Calculated properties

NaBaSnTaO6 [P42/mmc], (001) surface; r2SCAN; E_surf: 1.22 J/m^2
KTlIn2Se4 [P4/mcc]; r2SCAN+rVV10; E_f: -0.89 eV atom⁻¹
arsenic(III) selenide (As2Se3) [P-1, #2]; r2SCAN+D4; V/N: 28.2 Å³/atom [experiment: As2Se3 (P21/c): volume 25.62 Å³/atom (diffraction)]
IrRe7Te8Se8Cl32 [P1]; HSE06+D3; E_f: -0.64 eV atom⁻¹
melilite CoO7Si2Sr2; HSE06; E_f: -2.88 eV atom⁻¹
BeIn2O4 [Pnma, #62]; HSE06; calculated E_g (direct): 3.57 eV; calculated band gap including spin-orbit coupling: 3.57 eV
Ni6Ta2Mo2O17 [R32], (0001) surface; HSE06, as a correction to r2SCAN+U+rVV10; IP (HSE06): 9.42 eV; hybrid-functional (HSE06) electron affinity at the most stable facet: 5.18 eV
Zr2IrAu3 [Amm2], (100) surface, slab: large; learned potential, on a structure that it relaxed and DFT didn't; E_ads of CO (MLIP energy and geometry, no DFT relaxation): -1.74 eV
AsMg2N3 [Cmc21, #36]; HSE06 (on a learned potential's structures, which DFT didn't relax again where its forces were small, with any size correction from that potential's own relaxations, and in HSE06's lattice); E_m (Cu_i, lowest-barrier path, HSE06): 0.26 eV
C4Hf3W [Pm-3m, #221]; r2SCAN; rigidity modulus: 211 GPa; Young's modulus E: 505 GPa
FeC [F-43m]; r2SCAN+rVV10; bulk modulus B: 272 GPa
spinel O4V2Zn; r2SCAN; crystallographic density D_x: 5.26 g/cm3; energy relative to competing phases: -38 meV atom⁻¹; E_coh per atom: 5.57 eV atom⁻¹ [experiment: density 5.17 g/cm³ (spinel, X-ray density)]
Gd6MnO12 [R-3, #148]; r2SCAN; V/N: 13.6 Å³/atom
Nb4MoC5 [I4/m]; r2SCAN; E_f: -0.48 eV atom⁻¹
Cl6Na2V [P-3, #147]; r2SCAN+rVV10; rigidity modulus: 6 GPa; Young's modulus E: 16 GPa
GeNd2O5 [P21/c, #14]; HSE06 (remark: 4f levels left out); calculated E_g (direct): 5.68 eV
AlCoO3 [R3c, #161]; r2SCAN; crystallographic density D_x: 5.24 g/cm3; energy relative to competing phases: 12 meV atom⁻¹; E_coh per atom: 5.67 eV atom⁻¹
LaN4Y3 [Pmn21, #31], (001) surface; r2SCAN; E_surf: 0.86 J/m^2
Pd5Si2 [C2/c, #15]; r2SCAN; V/N: 14.7 Å³/atom
Co2F9I5IrP3 [C2, #5]; r2SCAN; calculated bandgap energy: 1.26 eV
RuZn3 [P63/mmc, #194]; r2SCAN; net spin moment: 0.00 Bohr magnetons per atom
CoZr3 [Pnma, #62]; r2SCAN; V/N: 20.1 Å³/atom [experiment: CoZr3 (Cmcm): volume 19.83 Å³/atom (diffraction)]
Ba4C2N5 [C2/m, #12]; r2SCAN+rVV10; crystallographic density D_x: 3.97 g/cm3; energy relative to competing phases: 152 meV atom⁻¹; E_coh per atom: 5.13 eV atom⁻¹; DOS at the Fermi level: 0.18 per eV per atom
CdFe15TiGe7O32 [Cm]; HSE06 (remark: the magnetic order is undecided); largest atomic magnetic moment: 3.49 μB; saturation magnetic polarisation J_s: 0.08 T